ordered Sn₀.₂₅Si₀.₂₅Ge₀.₅ (P4̄m2, tetragonal) was studied in PET-OMAD-S (machine-learned potential), where its formation energy equals 0.1 eV/atom.
L12 HfPt₃ (Pm3̄m, cubic) was studied in MACE-MPA-0 (machine-learned potential), where its V/N equals 16 Å³ per atom. Experiment gives HfPt3 (P63/mmc) a volume of 15.83 Å³/atom (diffraction).
CsF₆NaSe (P312, trigonal) was studied in r²SCAN, where its lowest ω_opt(Γ) (< 0 if imaginary) equals 43.33 cm^-1, its mean clamped-ion dielectric constant equals 2.081, its zero-frequency electronic refractive index (directional average) equals 1.443 and its linear birefringence (e-ray index minus o-ray index) equals -0.004.
Within HISS, NiV₅ (Cmmm, orthorhombic) (at a pressure of 4.5 GPa) is found to have an electronic density of states near the Fermi level (within about 0.2 eV) of 0.739 states/eV per atom.
Within AM05, AlCuSTe (Cc, monoclinic) (biaxial ε_∥ = +2%, (001) plane) is found to have a calculated bandgap of 1.2 eV.
AgAuIn₂Te₄ (Fmm2, orthorhombic) was studied in PET-MAD-S 1.6+D3(BJ) (machine-learned potential), where its bulk elastic modulus equals 21 GPa.
Within PBEsol, Ag₂CdCl₆Sn (R3, rhombohedral) is found to have a formation energy of -0.8 eV/atom.
Within PET-OMat-S (machine-learned potential), Cu3Au-type MnPd₃ is found to have a V/N of 15 Å³ per atom. Measurements on MnPd3 (I4/mmm) find a volume of 14.83 Å³/atom (diffraction).
ordered ScTe₀.₅Se₀.₅ (P6̄m2, hexagonal) was studied in rev-vdW-DF2 (remark: doubtful: it includes the strain energy of another functional's geometry), where its relative total energy (P63/mmc phase taken as zero) equals 71.19 meV per atom.
Within PBEsol, cubic BaF2 (Fm-3m) (-1% biaxial strain in the (001) plane) is found to have a density of 5.107 g/cm³, an average nearest-neighbor distance ⟨d_NN⟩ of 2.646 Å, a shortest F–X distance (X in the first shell) of 2.646 Å, a distance from fluorine to the furthest atom in its first coordination sphere of 2.646 Å and a (001) out-of-plane strain of 0.954 %. When unstrained BaF2 (CaF2 type, Fm-3m) is measured, the density is 4.893 g/cm³.
Within HSE06+D3, Mg2H2O3 (P-3m1) (-3% uniaxial strain along [11-20]) is found to have a lowest ω_opt(Γ) (< 0 if imaginary) of 149.7 cm^-1.
K₃SSc₃Se₂Te₃ (Cm, monoclinic) (uniaxial ε_[100] = +1.6%, ε_⊥ = 0) was studied in PBEsol, where its energy relative to the unstrained structure equals 1.609 meV per atom and its uniaxial stress σ (positive in tension) equals 1.151 GPa.